Simulation summary

According to PET-OMat-S (machine-learned potential), Pt5Al (space group Cmmm) (remark: without LO-TO splitting) has a highest optical phonon frequency at Γ of 241 cm-1.
According to SevenNet-l3i5 (machine-learned potential), Cs4KCuO2S (space group P4/mmm) (remark: without LO-TO splitting) has a highest optical phonon frequency at Γ of 623 cm-1.
According to PET-MAD-S 1.6 (machine-learned potential), FrLiHgSe2 (space group I-4m2) (remark: without LO-TO splitting) has a highest optical phonon frequency at Γ of 268 cm-1.
At the SevenNet-l3i5 (machine-learned potential) level, Co3Ni intermetallic (space group Pmmn) (remark: without LO-TO splitting) shows a highest optical phonon frequency at Γ of 283 cm-1.
According to SevenNet-l3i5 (machine-learned potential), IrCo6 intermetallic (space group R-3m) (remark: without LO-TO splitting) has a highest optical phonon frequency at Γ of 273 cm-1.
At the MACE-MPA-0 (machine-learned potential) level, ScInGa2S6 (space group Imm2) (remark: without LO-TO splitting) shows a highest optical phonon frequency at Γ of 376 cm-1.
According to HSE06, MoPtGa intermetallic (space group Cmmm) (remark: doubtful: it relaxed to a cell whose proportions differ from the given one's by over 8%; without LO-TO splitting) has a highest optical phonon frequency at Γ of 279 cm-1.
According to r2SCAN, CuAgPO3 (space group Pc) (remark: without LO-TO splitting) has a highest optical phonon frequency at Γ of 1134 cm-1.
According to SevenNet-l3i5 (machine-learned potential), CuPd5Cd2 intermetallic (space group I4/mmm) (remark: without LO-TO splitting) has a highest optical phonon frequency at Γ of 198 cm-1.
According to EAM (force field), Co2PdNi2 intermetallic (space group C2/m) (remark: without LO-TO splitting) has a highest optical phonon frequency at Γ of 279 cm-1.
According to MACE-MPA-0 (machine-learned potential), LaPO4 (space group I4_1/a) (remark: without LO-TO splitting) has a highest optical phonon frequency at Γ of 938 cm-1. As measured, LaPO4 (P21/c) has a highest zone-centre phonon of 1092 cm⁻¹ (powder, 295 K, infrared absorption).
According to MACE-MPA-0 (machine-learned potential), Cu2MnGeSe4 (space group Pmn2_1) (remark: without LO-TO splitting) has a highest optical phonon frequency at Γ of 235 cm-1.
According to r2SCAN, MgK2SiSe4 (space group I-42m) (remark: without LO-TO splitting) has a highest optical phonon frequency at Γ of 434 cm-1.
At the PET-OMat-S (machine-learned potential) level, the cesium rubidium platinum hydride CsRbPtH4 (space group I-4m2) (remark: without LO-TO splitting) shows a highest optical phonon frequency at Γ of 2017 cm-1.
At the rVV10 level, C4Br4S3 (space group P-1) (remark: without LO-TO splitting) shows a highest optical phonon frequency at Γ of 1360 cm-1.
According to PBEsol, the rubidium mercury titanium sulfide Rb2Hg3Ti2S8 (space group P-1) (remark: without LO-TO splitting) has a highest optical phonon frequency at Γ of 437 cm-1.
At the MACE-MPA-0+D3(BJ) (machine-learned potential) level, Hf2S3Se (space group Cm) (remark: doubtful: it relaxed to a cell whose proportions differ from the given one's by over 8%; without LO-TO splitting) shows a highest optical phonon frequency at Γ of 376 cm-1.
According to PBEsol, Fe6NO (space group R-3) (remark: without LO-TO splitting) has a highest optical phonon frequency at Γ of 578 cm-1.
At the PET-MAD-S 1.6 (machine-learned potential) level, the magnesium mercury zinc telluride Mg3HgZnTe5 (space group R3m) (remark: without LO-TO splitting) shows a highest optical phonon frequency at Γ of 293 cm-1.
At the PET-OMat-S (machine-learned potential) level, In3Ga2P2As3 (space group R3m) (remark: without LO-TO splitting) shows a highest optical phonon frequency at Γ of 315 cm-1.
According to WC, BaSi2 (space group P4332) (remark: without LO-TO splitting) has a highest optical phonon frequency at Γ of 374 cm-1. Experimentally, BaSi2 (orthorhombic, Pnma) has a highest zone-centre phonon of 486 cm⁻¹ (film, Raman microscopy).
According to MACE-MPA-0 (machine-learned potential), the strontium cobalt nickel fluoride SrCo2NiF8 (space group P2/m) (remark: not the ground state; doubtful; without LO-TO splitting) has a highest optical phonon frequency at Γ of 455 cm-1.
At the SevenNet-l3i5 (machine-learned potential) level, the cesium magnesium mercury arsenide CsMg2Hg2As3 (space group Pmmm) (remark: without LO-TO splitting) shows a highest optical phonon frequency at Γ of 231 cm-1.
According to MACE-MPA-0 (machine-learned potential), RuNi2Al3 intermetallic (space group P-3m1) (remark: without LO-TO splitting) has a highest optical phonon frequency at Γ of 343 cm-1.
At the PET-MAD-S 1.6 (machine-learned potential) level, TlPbI3 (space group Pnma) (remark: without LO-TO splitting) shows a highest optical phonon frequency at Γ of 119 cm-1.
At the PBEsol level, Ta4VMn5 intermetallic (space group P4/mmm) (remark: without LO-TO splitting) shows a highest optical phonon frequency at Γ of 342 cm-1.
At the MACE-MPA-0 (machine-learned potential) level, LaY2Ni4Zn2 intermetallic (space group C2/m) (remark: without LO-TO splitting) shows a highest optical phonon frequency at Γ of 229 cm-1.
According to PET-OMat-S (machine-learned potential), the calcium indium nitride Ca8InN4 (space group R-3m) (remark: without LO-TO splitting) has a highest optical phonon frequency at Γ of 458 cm-1.
At the PBEsol level, NpS (space group Fm-3m) (+1.6% biaxial strain in the (001) plane) (remark: without LO-TO splitting) shows a highest optical phonon frequency at Γ of 312 cm-1.
At the SevenNet-0 (machine-learned potential) level, the yttrium indium nitride Y3In2N5 (space group Immm) (remark: without LO-TO splitting) shows a highest optical phonon frequency at Γ of 506 cm-1.
At the PBEsol level, LaTiP2 (space group R-3m) (remark: without LO-TO splitting) shows a highest optical phonon frequency at Γ of 328 cm-1.
At the PET-OMat-S (machine-learned potential) level, Sc3AgZn2 (space group P-3m1) (remark: without LO-TO splitting) shows a highest optical phonon frequency at Γ of 204 cm-1.